Boltzmann equation in r2SCAN+rVV10 predicts that RuGa2 (Fddd) has a coherence fraction κC/(κP + κC) at 300 K from r2SCAN BTE calculations of 3.12 %, a lattice thermal conductivity anisotropy ratio κ_max/κ_min at 300 K (BTE, r2SCAN) of 1.68, a minimum over directions of the lattice thermal conductivity κl at 300 K from r2SCAN Boltzmann transport of 6.74 W m-1 K-1, a mean ratio of phonon line width to phonon frequency at 300 K (DFT-BTE, r2SCAN) of 1.03 % and an average κL at 300 K (BTE, r2SCAN) of 8.36 W m-1 K-1. When it is measured, the thermal conductivity is 7 W/(m K) (polycrystal, 95% dense, 295 K, laser flash).
r2SCAN gives ZrNb₂C₂ (R3̄m) a shear elastic modulus of 133 GPa and a Young's modulus of 333 GPa.
AMSET without the carriers' screening of phonons (r2SCAN's bands fitted to HSE06's, with spin-orbit coupling) gives spinel HgIn₂S₄ an AMSET-calculated electron mobility μe at 900 K of 80 cm2/V·s, an AMSET-calculated power factor (PF) at 900 K, maximised over electron concentration of 3.8 μW/(cm K²), an AMSET-predicted Seebeck coefficient α at 900 K for 10¹⁹ cm⁻³ electron doping of -177 μV/K, a peak dimensionless figure of merit for electron carriers at 900 K with an assumed phonon thermal conductivity κph of 0.27, an AMSET electron mobility along the second-best axis at 900 K of 80 cm2/V·s and a 1/τ_POP (electrons, pure crystal, 900 K) of 161.9 per ps.
r2SCAN gives Tb₅SnTe₅ (C2/m) a r2SCAN plasma frequency of 2.68 eV, a r2SCAN resistivity of a square wire of width 8 nm at 300 K of 57.0 μΩ cm, a r2SCAN electron-phonon resistivity at 77 K in the Ziman approximation of 6.94 μΩ cm, a r2SCAN Drude scattering time τ at 300 K of 19.3 fs, a r2SCAN phonon-limited TCR at 300 K of 0.347 % per K and a ρ_max/ρ_min over crystal directions in r2SCAN of 1.32.
HSE06 predicts that orthorhombic LaScO₃ (Pnma) has a calculated min. direct gap of 5.87 eV, a calculated energy gap including spin-orbit interaction of 5.85 eV, a ρ of 5.81 g/cm3 and a decomposition energy ΔEd (compound minus competing phases) of -43 meV atom⁻¹. In the lab, it shows a band gap of 6.0 eV (onset of optical conductivity) and a density of 5.786 g/cm³ (perovskite, from unit-cell volume).
r2SCAN gives the (103) CaZn₂Ge₂ surface (I4/mmm) an electron work function of 4.03 eV.
r2SCAN+U+rVV10 predicts that Sr₂CuO₂Cl (R3̄m) has a shear elastic modulus of 20 GPa and a Young's modulus of 55 GPa.
Boltzmann equation in the hybrid HSE06 gives CaV₂O₆ (C2/m) a κC/(κP + κC) at 300 K (phonon BTE, HSE06) of 11.65 %, a ratio of κL along the most conductive direction to that along the least conductive at 300 K (Boltzmann transport, HSE06) of 3.21, a min. principal κL (300 K, BTE, HSE06) of 1.82 W m-1 K-1, an avg. phonon linewidth/frequency (300 K, BTE, HSE06) of 3.68 %, a direction-averaged lattice thermal conductivity κ_lat at 300 K from the HSE06 phonon BTE of 3.59 W m-1 K-1 and a directionally averaged HSE06 κL at 300 K with 20 nm grains of 2.55 W m-1 K-1.
r2SCAN predicts that Ba3Au8 (C2/m) has a formation energy from the elements of -0.68 eV per atom.
HSE06 predicts that Ga₂Ge₂O₇ (C2/c) has a magnetic moment of 0.00 μ_B/atom.
r2SCAN gives the (100) surface of TaZnAl (Amm2) an E_surf of 2.01 J/m².
r2SCAN gives the (0001) YRu₂O₆ surface (P3̄1m) an E_surf of 1.24 J/m².